DFT results

At the PBEsol level, orthorhombic ordered Ba₀.₅Sr₀.₅RuO₃ (Amm2, no. 38) shows a density of states within about 0.2 eV of the Fermi level of 0.655 states/eV per atom.
At the PBEsol+U level, EuMg2Sb2 (P-3m1) (at 6 GPa) shows a largest spin moment on one atom of 6.739 μB.
At the LDA level, tetragonal SrEuCuO₄ (I4mm, no. 107) shows a formation energy of -2.38 eV/atom.
According to PW91, fluorite-type cobalt disilicide (Fm-3m, no. 225) (-2% (001) biaxial strain) has a density of states within about 0.2 eV of the Fermi level of 0.352 states/eV per atom, a mean Fermi velocity of 7.279 10⁵ m/s, an energy relative to the unstrained cell of 6.689 meV/atom and a mean in-plane stress, positive in tension of -4.141 GPa.
According to r2SCAN+rVV10, trigonal ordered WSe₀.₇₅Te₁.₂₅ (P3m1, no. 156) (+1.6% (0001) biaxial strain) has a calculated band gap of 0.50 eV.
At the r2SCAN level, monoclinic ordered Ca₀.₅Ba₀.₅Hf₀.₅Zr₀.₅O₃ (Pm, no. 6) shows a volume of 14.1 Å³/atom.
At the r2SCAN level, tetragonal RhNi₃CuAl₅ (P4mm, no. 99) shows a volume of 12.3 Å³/atom.
At the PBEsol level, rhombohedral ordered Ge₂.₅Si₀.₅N₄ (R-3m, no. 166) (-0.8% (0001) biaxial strain) shows a volume of 9.5 Å³/atom.
According to PBE, tetragonal Pb₂SnHfO₆ (P4mm, no. 99) has a hole mass (harmonic mean over directions) of 0.694 m_e.
According to GFN1-xTB (tight binding), trigonal ordered GaP₀.₅As₀.₅ (P3m1, no. 156) has a lowest optical phonon at the zone centre (negative if imaginary) of 59.10 cm⁻¹.
According to PBEsol, GeSi14C (P3m1) (+0.8% uniaxial strain along [11-20]) has a volume of 19.0 Å³/atom.
At the RPBE level, LaFeAl2O6 (Fm-3m) (remark: not the ground state; doubtful) shows a density of states within about 0.2 eV of the Fermi level of 0.213 states/eV per atom and a spin polarisation near the Fermi level of -75.85 %.
Measurements on CoPt (P4/mmm) find a = 2.691, c = 3.684 Å (diffraction). Measurements on CoPt (phase not stated) find a density of 15.7 g/cm³ (X-ray density). According to PBE, fct CoPt has a lattice constant a of 2.691 Å, a lattice constant c of 3.726 Å, a density of 15.63 g/cm³ and a mean distance to the nearest neighbour of 2.663 Å.
At the LDA level, orthorhombic WGeSi (Cmcm, no. 63) ([100] axis strained uniaxially by +0.8%) shows an energy relative to the unstrained cell of 1.176 meV/atom and a uniaxial stress, positive in tension of 3.459 GPa.
At the AM05 level, Hf2ZrNbO8 (Pmm2) (-1.5% uniaxial strain along [100]) (remark: doubtful) shows a density of states within about 0.4 eV of the Fermi level of 0.258 states/eV per atom.
At the PBE level, cubic Cs₂TlBiBr₆ (Fm-3m, no. 225) (-0.75% (001) biaxial strain) shows a density of 4.405 g/cm³, a mean distance to the nearest neighbour of 3.172 Å, a shortest distance from Bi to its first shell of neighbours of 2.867 Å, a longest distance from Bi to its first shell of neighbours of 2.880 Å and a strain normal to the (001) plane of 0.213 %.
At the Stillinger-Weber (force field) level, trigonal CdHgZnS₃ (P3m1, no. 156) shows a volume of 23.1 Å³/atom.
According to rev-vdW-DF2, trigonal Pb₂Si₄C₃Ge₃ (P3m1, no. 156) has a formation energy of 0.18 eV/atom.
At the PBEsol level, ZrTi3O8 (Cm) (+3% biaxial strain in the (010) plane) shows a longest distance from Ti to its first shell of neighbours of 2.214 Å and a strain normal to the (010) plane of -2.391 %.
At the WC level, YReRh2Si2 (Cmmm) shows a density of states within about 0.2 eV of the Fermi level of 0.692 states/eV per atom.
At the MEAM (force field) level, δ-titanium(III) nitride (-4.5% (001) biaxial strain) shows an energy relative to the unstrained cell of 98.70 meV/atom and a mean in-plane stress, positive in tension of -41.11 GPa.
According to SevenNet-0+D3(BJ) (machine-learned potential), BiSbSTe2 (R3m) has a lowest optical phonon at the zone centre (negative if imaginary) of 35.98 cm⁻¹.
At the PBE0 level, trigonal ordered In₀.₂₅Ga₀.₂₅Al₀.₅P (P3m1, no. 156) shows a calculated band gap of 2.63 eV.
According to PBE+U, monoclinic ordered Rb₀.₅Li₃.₅MnO₃ (C2/m, no. 12) has a lattice constant a of 10.49 Å, a lattice constant b of 3.588 Å, a lattice constant c of 10.45 Å and a β of the conventional cell of 94.50 °.
According to PBEsol, normal spinel magnesium orthostannate (under 2.5 GPa pressure) has a calculated band gap of 2.05 eV.
In experiments on Y2GeO5 (C2/c), b = 6.829 Å (300 K, powder XRD, on the paper's own axes). In experiments on unstrained Y2GeO5 (phase not stated), the density is 4.83 g/cm³. According to PBE, monoclinic yttrium oxyorthogermanate (C2/c, no. 15) (-0.8% (001) biaxial strain) has a lattice constant a of 14.81 Å, a lattice constant b of 6.865 Å, a lattice constant c of 10.68 Å, a density of 4.732 g/cm³, a mean distance to the nearest neighbour of 1.930 Å and a shortest distance from Ge to its first shell of neighbours of 1.757 Å.
At the LAK level, ZrTiSe4 (P-3m1) (remark: doubtful: it includes the strain energy of another functional's geometry) shows a formation energy of -1.27 eV/atom.
When unstrained Ge (Fd-3m) is measured, the volume is 22.63 Å³/atom (298 K, diffraction). At the PBE level, hexagonal-diamond Ge (P63/mmc) (+2.4% biaxial strain in the (0001) plane) shows a volume of 25.1 Å³/atom.
According to PBEsol, Cd4SSeTe2 (Pm) (+1.2% biaxial strain in the (001) plane) has an energy relative to the unstrained cell of 1.544 meV/atom and a mean in-plane stress, positive in tension of 0.766 GPa.
At the HSE06@PBE level, orthorhombic Ba₂CaAs₂ (Cmc2₁, no. 36) ((001) in-plane biaxial strain of +3.6%, no out-of-plane cell relaxation) shows a calculated band gap of 1.72 eV.
At the r2SCAN level, Ta2ZrN3 (P-62m) shows a density of states within about 0.2 eV of the Fermi level of 0.232 states/eV per atom.
At the PBE level, trigonal ScYO₃ (P3m1, no. 156) shows a volume of 12.6 Å³/atom.